When the molybdenum cobalt phosphide MoCoP in Pnma is calculated with DFT (r2SCAN) (remark: the magnetic order is undecided), the net magnetic moment is 0.05 μB/atom.

We ran DFT (r2SCAN) on defect chalcopyrite cadmium aluminum sulfide and found that its bulk modulus is 44 GPa. In experiments on CdAl2S4 (I-4), the bulk modulus is 44.6 GPa (powder, high-pressure X-ray diffraction).

When Nb4HfC4N in I4/mmm is calculated with DFT (r2SCAN), the resistivity at 300 K of a square wire 8 nm wide in r2SCAN is 38.5 μΩ cm.

When MgSb2B2F14 in R3 is calculated with r2SCAN+rVV10, the volume is 13.0 Å³/atom.

We ran r2SCAN+U on the cadmium manganese oxide Cd3MnO4 in Pmn21 (remark: the magnetic order is undecided) and found that its net magnetic moment is 0.00 μB/atom.

We ran DFT (r2SCAN) on the (101) ordered Hf0.3Ti0.7O2 surface in P21/c and found that its surface energy is 1.19 J/m2.

We ran r2SCAN+rVV10 on Sb2SiO5 in C2/c and found that its volume is 13.7 Å³/atom.

When Hg2WO4 (mercury(I) tungstate) in P21/c is calculated with an independent-particle absorption spectrum (r2SCAN, shifted to HSE06's gap), the computed height of the onset of absorption above the band gap is 0.18 eV, the birefringence at 589 nm is 0.249 and the refractive index at 589 nm is 2.14.

We ran DFT (r2SCAN) on KZnCrO4F in Pna21 and found that its net magnetic moment is 0.00 μB/atom.

We ran DFT (r2SCAN) on the Ca-Tl-Pb compound Ca4TlPb3 in P4/mmm and found that its width of the hyperbolic range of photon energy is 0.00 eV, its chroma C* is 28, its lightness L* is 85, its redness a* is 0.00, its yellowness b* is 28 and its least plasma energy over polarisations is 6.03 eV.

We ran DFT (r2SCAN) on the titanium niobium oxide TiNb3O6 in R-3 (temperature: 300) and found that its lattice thermal conductivity along c at 300 K by the Boltzmann equation in r2SCAN is 13.49 W/(m K) and its ratio of the lattice thermal conductivity to the linear expansion at 300 K in r2SCAN is 2.44 MW/m.

We ran DFT (r2SCAN) on the (11-2) surface of Ca2BiNbO6 in P21/c and found that its surface energy is 0.74 J/m2.

When the lanthanum beryllium titanium oxide La2Be2TiO7 in P-421m is calculated with hybrid DFT (HSE06), the computed least direct gap is 5.64 eV, the computed band gap with spin-orbit coupling is 5.61 eV, the density is 5.11 g/cm³ and the energy above competing phases is 25 meV/atom.

We ran DFT (r2SCAN) on Li2TiO2 in P31m and found that its bulk modulus is 108 GPa.

When CdZn2C3N6 in F222 is calculated with r2SCAN+rVV10, the formation energy is -0.09 eV/atom.

We ran r2SCAN+rVV10 on MgBeSe2 in I-42d and found that its bulk modulus is 64 GPa.